Simulation summary

Compound, Space group, Functional, Remark, Formation energy [eV/atom], observed
Hf8C3N3, "C2/m, #12", AM05, doubtful: it includes the strain energy of another functional's geometry, -1.2, -
Zn6CuO7, "R3m, #160", rev-vdW-DF2, doubtful: it includes the strain energy of another functional's geometry, -1.4, -
CuRh2, "I4/mcm, #140", MACE-MPA-0 (machine-learned potential), -, 0.3, -
NbTaN2, "P-6m2, #187", PET-MAD-S 1.6 (machine-learned potential), -, -1.4, -
NiFe3Zn2O8, "R-3m, #166", PBE+U, -, -1.6, -
TiNbBa2O6, "P4/mmm, #123", MS2, doubtful: it includes the strain energy of another functional's geometry, -3.1, -
AlGa4As3Sb2, "Cm, #8", GGA-PBE, -, -0.3, -
AlGa2InP4, "Cm, #8", revPBE, doubtful: it includes the strain energy of another functional's geometry, -0.4, -
TaCu, "Cmcm, #63", r²SCAN, doubtful: it includes the strain energy of another functional's geometry, 0.1, -
Al4C2Sn, "R3m, #160", r²SCAN, doubtful: it includes the strain energy of another functional's geometry, 0.0, -
IrGa2, "P4/mmm, #123", GGA-PBE, -, -0.3, -
TaTiBa2O6, "P4/mmm, #123", RPBE, doubtful: it includes the strain energy of another functional's geometry, -2.8, -
Cd2SnSe2Te, I4/mmm, GGA-PBE, -, -0.4, -
AuAgCl2, "R-3m, #166", PET-OMat-S (machine-learned potential), doubtful: it relaxed to a cell whose proportions differ from the given one's by over 8%, -0.2, -
CuRu3, "P-6m2, #187", GGA-PBEsol, -, 0.1, -
KLi2AsO4, I-42m, SevenNet-l3i5 (machine-learned potential), -, -1.8, -
ZrSiCSn, "R3m, #160", vdW-DF-C09, doubtful: it includes the strain energy of another functional's geometry, 0.2, -
RuNi3Ge2Si2, Pm, GGA-PBE, -, -0.4, -
Pd4Ni2Ge2Si, "Pm, #6", GGA-PBEsol, doubtful: it includes the strain energy of another functional's geometry, -0.5, -
HfSi5N8, "R-3m, #166", GGA-PBEsol, doubtful: it includes the strain energy of another functional's geometry, -1.1, -
Cu3Au, "P-6m2, #187", GGA-PBEsol, -, 0.1, "Cu3Au (Pm-3m): formation enthalpy -29 kJ/mol, or -0.074 eV/atom (320 K)"
Nb2HfBa3O9, "P4/mmm, #123", GGA-PBEsol, -, -3.2, -
In2GaAlS6, R3, MS2, doubtful: it includes the strain energy of another functional's geometry, -0.8, -
Hf2CaBaO6, "Fm-3m, #225", GGA-PBEsol, -, -3.4, -